Simulation summary

Measurements on unstrained PbSe (Fm-3m) find a zone-centre TO phonon of 44 cm⁻¹ (300 K). When rock-salt PbSe (Fm-3m) (-0.8% biaxial strain in the (001) plane) is calculated with PET-MAD-S 1.6 (machine-learned potential) (remark: without LO-TO splitting), the ω_max(Γ) is 57 1/cm.
When VFeSb (F-43m) is calculated with PBEsol (remark: without LO-TO splitting), the ω_max(Γ) is 283 1/cm.
When RbTe2Y (R-3m, No. 166) is calculated with LDA (remark: without LO-TO splitting), the ω_max(Γ) is 182 1/cm.
Measurements on unstrained LaCl3 (P63/m) find a highest zone-centre phonon of 217 cm⁻¹ (Raman scattering). When hexagonal LaCl3 (P63/m) (-1.5% biaxial strain in the (0001) plane) is calculated with PBEsol (remark: without LO-TO splitting), the ω_max(Γ) is 257 1/cm.
When Mg3S2 (R32) is calculated with SevenNet-l3i5 (machine-learned potential) (remark: without LO-TO splitting), the ω_max(Γ) is 250 1/cm.
We ran PBEsol on antifluorite dirubidium sulfide (Fm-3m, No. 225) (remark: without LO-TO splitting) and found that its ω_max(Γ) is 147 1/cm.
When Cd2Ge2La (P-3m1, No. 164) is calculated with PBEsol (remark: without LO-TO splitting), the ω_max(Γ) is 178 1/cm.
We ran PBEsol on Al3PSb2 (I-4m2, No. 119) (remark: without LO-TO splitting) and found that its ω_max(Γ) is 380 1/cm.
We ran r2SCAN on In3La (Pm-3m, No. 221) (remark: without LO-TO splitting) and found that its ω_max(Γ) is 142 1/cm.
We ran LDA on Au2Na (Fd-3m, No. 227) (remark: without LO-TO splitting) and found that its ω_max(Γ) is 226 1/cm.
When BeLiP (P4/nmm, No. 129) is calculated with PET-OMAD-S (machine-learned potential) (remark: without LO-TO splitting), the ω_max(Γ) is 615 1/cm.
In the lab, GeO2 (rutile-type, P42/mnm) at ambient pressure shows a highest zone-centre phonon of 873 cm⁻¹ (300 K, micro-Raman spectroscopy). We ran PET-OMAD-S (machine-learned potential) on rutile germanium(IV) oxide (under 4 GPa) (remark: without LO-TO splitting) and found that its ω_max(Γ) is 830 1/cm.
When RuNi (R-3m) is calculated with MACE-MPA-0 (machine-learned potential) (remark: without LO-TO splitting), the ω_max(Γ) is 174 1/cm.
When Al2NP (R3m, No. 160) is calculated with PBEsol (remark: without LO-TO splitting), the ω_max(Γ) is 699 1/cm.
When hcp rhenium (P63/mmc, No. 194) is calculated with r2SCAN (remark: without LO-TO splitting), the ω_max(Γ) is 117 1/cm.
We ran PBEsol on inverse perovskite Ba3OPb (remark: without LO-TO splitting) and found that its ω_max(Γ) is 160 1/cm.
We ran r2SCAN on N2TaV (P-6m2, No. 187) (remark: without LO-TO splitting) and found that its ω_max(Γ) is 655 1/cm.
Measurements on CdTe (F-43m) at ambient pressure find a highest zone-centre phonon of 141 cm⁻¹ (Raman scattering). We ran PBEsol on zincblende cadmium(II) telluride (F-43m, No. 216) (under 3 GPa) (remark: without LO-TO splitting) and found that its ω_max(Γ) is 158 1/cm.
In the lab, PbS (Fm-3m) at ambient pressure shows a highest zone-centre phonon of 65 cm⁻¹ (at 300 K). When galena (lead monosulfide) (Fm-3m, No. 225) (under 3 GPa) is calculated with PET-OMAD-S (machine-learned potential) (remark: without LO-TO splitting), the ω_max(Γ) is 104 1/cm.
When AlZrCSi (P4/mmm) is calculated with PBEsol (remark: without LO-TO splitting), the ω_max(Γ) is 475 1/cm.
We ran PBEsol on AlN2Sc (P4/nmm, No. 129) (remark: without LO-TO splitting) and found that its ω_max(Γ) is 773 1/cm.
When C3TaTiV (I4mm, No. 107) is calculated with PBEsol (remark: without LO-TO splitting), the ω_max(Γ) is 731 1/cm.
When B2 CuZn is calculated with SevenNet-0 (machine-learned potential) (remark: without LO-TO splitting), the ω_max(Γ) is 180 1/cm.
When CuIr (P-6m2, No. 187) is calculated with PET-OMat-S (machine-learned potential) (remark: without LO-TO splitting), the ω_max(Γ) is 233 1/cm.
Measurements on BN (zinc blende (cubic), F-43m) at ambient pressure find a highest zone-centre phonon of 1056 cm⁻¹ (Raman scattering). When BN (F-43m) (at 16 GPa) is calculated with PBEsol (remark: without LO-TO splitting), the ω_max(Γ) is 1099 1/cm.
We ran PBEsol on AlBSb2 (R3m, No. 160) (remark: without LO-TO splitting) and found that its ω_max(Γ) is 548 1/cm.
We ran PET-OMat-S (machine-learned potential) on TaRhAl2 (P4/mmm) (remark: without LO-TO splitting) and found that its ω_max(Γ) is 344 1/cm.
When C4MoSi3 (P3m1, No. 156) is calculated with GFN1-xTB (tight binding) (remark: without LO-TO splitting), the ω_max(Γ) is 770 1/cm.
When lithium hydrogen fluoride (LiHF2) (R-3m, No. 166) is calculated with PET-OMAD-S (machine-learned potential) (remark: without LO-TO splitting), the ω_max(Γ) is 1799 1/cm.
We ran PBEsol on AgCuSn (F-43m, No. 216) (remark: without LO-TO splitting) and found that its ω_max(Γ) is 189 1/cm.
Measurements on ZnSe (zinc blende, F-43m) find a highest zone-centre phonon of 205 cm⁻¹ (powder, 300 K, Raman scattering). When wurtzite zinc monoselenide (P63mc, No. 186) is calculated with PBEsol (remark: without LO-TO splitting), the ω_max(Γ) is 214 1/cm.
When AlB2-type ZrB2 (P6/mmm) (-1.6% biaxial strain in the (11-20) plane) is calculated with PBEsol (remark: without LO-TO splitting), the ω_max(Γ) is 831 1/cm.